Simulation summary

| formula | space group | system | experiment | theory | remark | result |
|---|---|---|---|---|---|---|
| ordered Cd4.5Zn6.5AlO12 | P3, trigonal | far pair | - | HSE06 | doubtful | total spin moment ms of the cell 0.500 μ_B; max. atomic spin moment ms 0.046 μ_B |
| tantalum diselenide | C2/m, monoclinic | - | TaSe2 (P63/mmc): volume 21.67 Å³/atom (diffraction) | BEEF-vdW | - | average volume per atom 23.5 Å^3/atom |
| Hf3V3Nb2Co4 | I4/mmm | - | - | PBEsol | - | average volume per atom 14.6 Å^3/atom |
| Ba2SnBiO6 | Fm-3m, cubic | - | - | r2SCAN | - | mean density of states in a window of roughly ±0.4 eV centred on EF 0.108 states/eV per atom |
| CdI2-type silicon disulfide | - | point defect Cd(Si), 1 in 9 | - | PET-OMat-S (machine-learned potential) | doubtful: it includes the strain energy of another functional's geometry | energy of substitution 2.96 eV |
| Zr4In2N | I41/amd, tetragonal | (110) surface plane, 7.8 Å film | - | PBEsol | - | work function φ 3.56 eV |
| PdNb2S4Se2 | C2/m, monoclinic | - | - | rVV10 | without LO-TO splitting | maximum zone-center phonon frequency (no LO-TO splitting) 357 cm^-1 |
| Sc2GeN | R-3m, rhombohedral | neutral point defect v(Sc), 28-atom cell | - | PBEsol | - | mean density of states in a window of roughly ±0.4 eV centred on EF 0.332 states/eV per atom |
| manganese aluminum | Pm-3m, cubic | point defect Nb(Al), 1 in 16 | - | PBEsol | - | mean density of states in a window of roughly ±0.4 eV centred on EF 0.933 states/eV per atom; spin polarization near the Fermi level -75.71 %; max. atomic spin moment ms 1.928 μ_B |
| CdPtGe | Pnma, orthorhombic | - | - | PBEsol | - | mean density of states in a window of roughly ±0.4 eV centred on EF 0.329 states/eV per atom |
| FeCo2 | C2/m | (001) surface, 11.9 Å film | - | PBEsol+DMFT | - | computed bandgap 0.00 eV |
| HfNi3Ge2 | P63/mmc, hexagonal | (10-10) surface plane, 10.5 Å film | - | HSE06 | - | work function φ 4.72 eV |
| Sc2AsSb | P4/mmm | (110) surface, 16.9 Å film | - | PBEsol | - | surface energy γ 0.62 J/m^2 |
| Cr4SnS8 | F-43m | (001) surface, 5.0 Å film | - | HSE06 | - | computed bandgap 1.16 eV |
| MoCo2Al | P4/mmm, tetragonal | - | - | rev-vdW-DF2 | doubtful: it includes the strain energy of another functional's geometry | formation energy -0.32 eV atom⁻¹ |
| HfTa2SnSe8 | P2/m, monoclinic | - | - | HISS | - | mean density of states in a window of roughly ±0.4 eV centred on EF 0.159 states/eV per atom |
| Cu3Au-type TiPt3 | - | point defect Ba(Ti), 1 in 8 | - | r2SCAN | doubtful | mean density of states in a window of roughly ±0.4 eV centred on EF 0.411 states/eV per atom |
| ordered Sn0.25Ge0.625Si0.125 | Pm, monoclinic | - | - | TM | - | mean density of states in a window of roughly ±0.4 eV centred on EF 0.076 states/eV per atom |
| Ca2Rh | Fm-3m, cubic | - | - | HSEsol | - | computed bandgap 0.00 eV |
| Bi2Fe4O9 | Pbam | - | - | HSE06 | not the ground state | formation energy -1.51 eV atom⁻¹ |
| nickel monosulfide | P42/mmc, tetragonal | - | - | TASK | - | mean density of states in a window of roughly ±0.4 eV centred on EF 0.469 states/eV per atom |
| Na2Fe2OSe2 | I4/mmm, tetragonal | (100) surface plane, 8.0 Å film | - | r2SCAN | - | mean density of states in a window of roughly ±0.2 eV centred on EF 0.197 states/eV per atom; spin polarization near the Fermi level -97.72 %; max. atomic spin moment ms 3.457 μ_B |
| Nb2WMo8 | C2/m, monoclinic | (001) surface plane, 20.4 Å film | - | r2SCAN | - | mean density of states in a window of roughly ±0.2 eV centred on EF 0.658 states/eV per atom |
| Ti2VO6 | Pnnm, orthorhombic | - | - | HSE12s | - | computed bandgap 3.36 eV |